## MgHgTe2 (Pmn21)
GGA-PBEsol results
bulk modulus: 39 GPa

## cubic RuCoGaGe(110) surface (F-43m), film thickness 10.4 Å
GGA-PBEsol results
work function: 4.86 eV

## VTlF2, slab cut parallel to the (11-20) plane, thickness: approx. 10 Å, indexing: ordered cell, substitution: Ga for outermost Tl
r²SCAN results
largest spin moment on one atom: 2.426 μB

## orthorhombic VWAsP(010) surface (Pmn2_1), film thickness 5.7 Å
HSE results
computed band gap: 0.00 eV

## rhombohedral Nb2Mo3 (R-3m)
MACE-MPA-0 (machine-learned potential) results
elastic constant C44: 129.2 GPa
Poisson's ratio (Hill average): 0.351
longitudinal speed of sound in a polycrystal: 6.426 km/s
transverse speed of sound in a polycrystal: 3.080 km/s
elastic Debye temperature: 404.1 K
experiment: Nb0.4Mo0.6 (alloy, bcc, Im-3m): Debye temperature = 429.4 K (calorimetric)

## tetragonal distrontium stannate (P4_2/ncm)
HISS results
computed widest gap near the Fermi level: 5.824 eV
computed gap between filled and empty levels: 5.824 eV
experiment: Sr2SnO4 (Cmce): optical gap = 4.6 eV (roughly, at an unstated temperature, by optical absorption)

## rhombohedral HoTlSe2(11-20) surface (R-3m), film thickness 4.1 Å
GGA-PBEsol results
ionization potential: 5.26 eV

## tetragonal Ni6AgBi (P4/mmm)
GGA-PBEsol results
longitudinal speed of sound in a polycrystal: 4.828 km/s
transverse speed of sound in a polycrystal: 2.341 km/s
elastic Debye temperature: 336.2 K

## rhombohedral Rh4P4SeS3 (R3)
r²SCAN results
formation energy: -0.82 eV/atom

## Nb2Ir2GaBi (Fdd2), Os substituting for Ir, 1 in 8
r²SCAN results
lattice constant a: 8.746 Å
lattice constant b: 8.742 Å
lattice constant c: 12.29 Å
mean distance from the doped site to its 8 nearest neighbours: 2.659 Å
change in volume per atom: 0.116 %

## orthorhombic Lu3ScCS3 (Amm2)
PET-OMAD-S (machine-learned potential) results
transverse speed of sound in a polycrystal: 2.708 km/s
elastic Debye temperature: 345.3 K

## tetragonal TiV3Rh4 (I4/mmm)
r²SCAN results
density: 9.232 g/cm³
mean distance to the nearest neighbour: 2.657 Å
lattice constant a: 5.536 Å
lattice constant c: 7.186 Å
mean distance from Ti to its 12 nearest neighbours: 2.694 Å
mean distance from V to its 12 nearest neighbours: 2.694 Å